DFT results

1. Ce2SrPbO6 (#146), -1% (11-20) biaxial strain: PBEsol average volume per atom 16 A^3/atom
2. YGePI2 (#187), external pressure of 6 GPa: r²SCAN+rVV10 average volume per atom 33 A^3/atom
3. Al (#225), external pressure of 3 GPa: rSCAN average volume per atom 16 A^3/atom [experiment: Al (Fm-3m) at ambient pressure: volume 16.41 Å³/atom (diffraction)]
4. ordered LiIn0.5Ga0.5 (#194), external pressure of 2 GPa: MACE-MPA-0 (machine-learned potential) average volume per atom 19 A^3/atom
5. Ga3AlAs3Sb (#8): PBEsol average volume per atom 24 A^3/atom
6. ZrWC2 (Pmm2), -1% uniaxial strain along [001]: PBE average volume per atom 12 A^3/atom
7. TiMo3N4 (#164), -1% (0001) biaxial strain: SevenNet-l3i5 (machine-learned potential) average volume per atom 10 A^3/atom
8. ordered Sn0.5Si0.5O2 (#65), +2% (001) biaxial strain: rigid-ion Morse (force field) average volume per atom 10 A^3/atom
9. SnTe (R3m): PBEsol average volume per atom 31 A^3/atom [experiment: SnTe (Fm-3m): volume 31.11 Å³/atom (diffraction)]
10. ordered Sn0.5Si0.5Se2 (#82): MACE-MPA-0 (machine-learned potential) average volume per atom 30 A^3/atom
11. In2YAl3N6 (#8), +1% (001) biaxial strain: PET-OMat-S (machine-learned potential) average volume per atom 14 A^3/atom
12. K2Li8TaNbO10 (P1), +1.6% biaxial strain in the (010) plane: SevenNet-0 (machine-learned potential) average volume per atom 12 A^3/atom
13. MnCdTe2 (#160), ferromagnetic order: PBE average volume per atom 34 A^3/atom
14. WMo3S7Te (#156), +2% (0001) biaxial strain: MACE-MPA-0+D3(BJ) (machine-learned potential) average volume per atom 19 A^3/atom
15. SrAl2HfO6 (#44): r2SCAN average volume per atom 10 A^3/atom
16. ScAlAs2 (#156), external pressure of 4 GPa: PBEsol average volume per atom 24 A^3/atom
17. TiSi (Cmmm), +2% uniaxial strain along [100]: PBE average volume per atom 15 A^3/atom
18. SnZrTi2O8 (Pmm2): PW91 average volume per atom 11 A^3/atom
19. ScGaAlN3 (Cmcm): SevenNet-l3i5 (machine-learned potential) average volume per atom 10 A^3/atom
20. La2ZnTiO6 (#148), -3% (0001) biaxial strain: CHGNet 0.3.0 (machine-learned potential) average volume per atom 12 A^3/atom [experiment: unstrained La2ZnTiO6 (P21/c): volume 12.33 Å³/atom (diffraction)]
21. PbSnS2 (R-3m): PBEsol average volume per atom 25 A^3/atom
22. MgGa2SiO6 (#187): PBEsol average volume per atom 10 A^3/atom
23. ZnHgSSe (#25), -1.5% (001) biaxial strain: Stillinger-Weber (force field) average volume per atom 24 A^3/atom
24. TaSi4C5 (P3m1): MACE-MPA-0 (machine-learned potential) average volume per atom 11 A^3/atom
25. MnCoP (#62), -1% (100) biaxial strain: PET-OMat-S (machine-learned potential) average volume per atom 11 A^3/atom [experiment: unstrained MnCoP (Pnma): volume 11.68 Å³/atom (diffraction)]
26. AlB7N8 (#44): GFN1-xTB (tight binding) (remark: doubtful: it relaxed to a cell whose proportions differ from the given one's by over 8%) average volume per atom 11 A^3/atom
27. ordered AlAs0.875Sb0.125 (#6), under uniaxial strain of +1.2% in the [010] direction: PBEsol average volume per atom 24 A^3/atom
28. ordered Si0.5Sn0.5 (#156): r2SCAN average volume per atom 27 A^3/atom
29. SrCuSb (P63/mmc), +2% uniaxial strain along [0001]: revPBE average volume per atom 28 A^3/atom
30. InGaS2 (P-6m2): MACE-MPA-0+D3(BJ) (machine-learned potential) average volume per atom 24 A^3/atom
31. Fe2CoNiB4 (#6): MACE-MPA-0 (machine-learned potential) average volume per atom 8 A^3/atom
32. SnSi2 (#139): SevenNet-0 (machine-learned potential) average volume per atom 21 A^3/atom